With HSE06, we obtain for HgTe (F-43m) (-1% uniaxial strain along [111]) a V/N of 35.3 A^3/atom. In the lab, unstrained HgTe (F-43m) shows a volume of 33.50 Å³/atom (diffraction).
With PBEsol, we obtain for Cu1 Rh1 Sc1 Zr1 (No. 216) (under an applied pressure of 6 GPa) a V/N of 16.1 A^3/atom.
Calculations on ordered Mg0.5Zn0.5O (No. 65) (biaxially strained by -1.5% in the (001) plane) with PBEsol yield a V/N of 12.2 A^3/atom.
Calculations on In1 Sn1 (No. 123) with HISS yield a V/N of 26.9 A^3/atom.
With PET-MAD-S 1.6 (machine-learned potential), we obtain for emplectite CuBiS2 (under an applied pressure of 3 GPa) a V/N of 20.9 A^3/atom. Experiment gives CuBiS2 (Pnma) at ambient pressure a volume of 21.81 Å³/atom (diffraction).
Calculations on LiSc2NbO6 (R3) (+4.5% biaxial strain in the (0001) plane) with PBEsol yield a V/N of 12.1 A^3/atom.
Calculations on B4 Mo3 (No. 71) with PBEsol yield a V/N of 9.5 A^3/atom.
Calculations on L13 Pt3Cu with EAM (force field) yield a V/N of 13.9 A^3/atom.
With r²SCAN, we obtain for Li5 Se1 (No. 189) a V/N of 17.4 A^3/atom.
Calculations on Se2 Ti1 (No. 14) with LAK yield a V/N of 22.0 A^3/atom. Experiment gives Se2 Ti1 (P-3m1) a volume of 21.80 Å³/atom (diffraction).
Calculations on Al3 La3 Pd1 Si2 (No. 189) with LDA yield a V/N of 21.0 A^3/atom.
Calculations on Pb3SeTe2 (Immm) (-1% biaxial strain in the (001) plane) with PBEsol yield a V/N of 31.3 A^3/atom.